Simulation summary

With G0W0 with spin-orbit coupling, we obtain for Ca3HfZrO7 (P21) a computed band gap of 6.65 eV. With r²SCAN+rVV10, we obtain for SrPbMo2O8 (I-4) a computed band gap of 3.23 eV. With HSE06 hybrid DFT, we obtain for Ag2Mg7SnTe10 (P2) a computed band gap of 1.09 eV. With HSE06 hybrid DFT, we obtain for Rb2GeBr4 (Pnma) a computed band gap of 4.15 eV. Calculations on Mg24HgZn7O32 (P4/mmm) with HSEsol yield a computed band gap of 2.65 eV. Calculations on Ba12Sr4Ca7Mo8O45(BO3) (P1) with HSE06 hybrid DFT yield a computed band gap of 1.13 eV. With G0W0 with spin-orbit coupling, we obtain for LiAl7As6S2 (Pmc21) a computed band gap of 2.92 eV. With DD-RSH-CAM with spin-orbit coupling, we obtain for CdZn2Se3 (Cc) a computed band gap of 2.51 eV. With HSEsol, we obtain for ZnGaF5 (C2/c) a computed band gap of 6.55 eV. Calculations on cubic YHO (F-43m) with HSE06 hybrid DFT yield a computed band gap of 4.97 eV. Experimentally, YHO (fcc) has an optical gap of 3.6 eV (film, direct allowed transitions, approximate value). With HSE06 hybrid DFT, we obtain for WMoSe3S (P-6m2) a computed band gap of 1.14 eV. With HSE06 hybrid DFT, we obtain for CaTa2O6 (Pnma) a computed band gap of 5.15 eV. When CaTa2O6 (phase not stated) is measured, the band gap is 4.0 eV. Calculations on HgZn3Ge4I16 (Pm) with r2SCAN meta-GGA yield a computed band gap of 2.06 eV. Calculations on Sr3As2O4F4 (P21/c) with HSE06 hybrid DFT yield a computed band gap of 5.25 eV. With r2SCAN meta-GGA, we obtain for NbMoN3 (Cmcm) a computed band gap of 0.00 eV. With r2SCAN meta-GGA, we obtain for MnScHf3N5 (P3m1) a computed band gap of 0.00 eV. Calculations on In2Ti3Cl8 (R3m) with r²SCAN+rVV10 yield a computed band gap of 0.42 eV. Calculations on Be6BN4 (P3m1) with HSE06 hybrid DFT yield a computed band gap of 0.00 eV. With HSE06 hybrid DFT, we obtain for ordered Mg0.25Zn0.75Te (I-42m) a computed band gap of 2.40 eV. As measured, Mg0.25Zn0.75Te (alloy, F-43m) has a band gap of 2.4 eV (UV-vis-NIR transmittance). With r²SCAN+rVV10, we obtain for BaSr3In2O6Cl2 (P-421m) a computed band gap of 2.85 eV. Calculations on Rb8PdI6 (Pm-3m) with HSE06 hybrid DFT yield a computed band gap of 1.22 eV. With r²SCAN+rVV10, we obtain for ZrIBr2 (C2) a computed band gap of 0.42 eV. Calculations on Li2PaI6 (P-31c) with r²SCAN+rVV10 yield a computed band gap of 1.15 eV. Calculations on SnGeTeSe (Pmc21) with HSE06 hybrid DFT yield a computed band gap of 0.61 eV.